| formula | space group | case | theory | result | measured |
|---|---|---|---|---|---|
| ordered Ge0.75Si0.25 | P-4m2 | - | r²SCAN+rVV10 | E_f 0.01 eV atom⁻¹ | - |
| CsRbLiGaAs2 | Pbcm | - | HSE06+D3 | E_f -0.71 eV atom⁻¹ | - |
| AlSbSiO6 | P4_2nm | - | r²SCAN, averaged at 300 K, over all directions | average hole effective mass 1.38 m0 | - |
| Cd4PS2Cl | I-4 | Na substituting for Cd (Na_Cd) | derived from HSE06, and from the study of a defect (r²SCAN+rVV10, against HSE06's band edges, with one trapped carrier's self-interaction removed) | impurity acceptor level depth, measured from the closest band edge 0.81 eV | - |
| NiV3O6 | R3 | - | r²SCAN | ρ 5.25 g cm⁻³; formation energy ΔE_cp relative to the most competing phases 21 meV atom⁻¹; cohesive energy (E_coh) 5.94 eV atom⁻¹; density of states at the Fermi level 0.50 per eV per atom | - |
| Sr2LaAlO5 | Ima2 | - | HSE06 | computed direct gap E_g^dir 5.58 eV; ρ 5.40 g cm⁻³; formation energy ΔE_cp relative to the most competing phases 23 meV atom⁻¹ | - |
| LiCdZn7GaSe8S2 | P2/m | - | r²SCAN+rVV10 | cell volume per atom 22.5 Å3/atom | - |
| NiPt | P-3m1 | - | r²SCAN | maximum atomic magnetic moment μ_max 1.11 μ_B; spontaneous magnetization 0.00 T; unsigned degree of spin polarisation at E_F 0.00 %; lowest energy among non-FM spin configurations, referenced to FM -8 meV per magnetic atom | Ni0.5Pt0.5 (alloy, Fm-3m): ordered moment 0.28 μB (for Ni, magnetic diffuse neutron scattering), saturation moment per atom 0.22 μB (average moment per atom) |
| ThZrMn18Co20 | I4/m | - | r²SCAN | E_f -0.13 eV atom⁻¹ | - |
| Ta2Ga2C | P6_3/mmc | (10-12) slab | r²SCAN+rVV10 | γ_surf 2.24 J/m2 | - |
| AgTiTaO5 | C2/m | (110) slab | r²SCAN | γ_surf 0.67 J/m2 | - |
| PbMg2ZrO6 | R-3 | (10-17) slab | r²SCAN | γ_surf 1.28 J/m2 | - |
| NaLi7Zn4Ge4Se8S8 | P1 | - | r²SCAN+rVV10 | ρ 3.60 g cm⁻³; formation energy ΔE_cp relative to the most competing phases 15 meV atom⁻¹; cohesive energy (E_coh) 3.50 eV atom⁻¹ | - |
| VFeRuAl | P4/nmm | (104) surface | r²SCAN | γ_surf 2.59 J/m2 | - |
| Ca2BiI | C2/c | - | r²SCAN | bulk modulus K 27 GPa | - |
| Ni2Co2Se5 | P6_3/mmc | - | r²SCAN+rVV10 | bulk modulus K 82 GPa | - |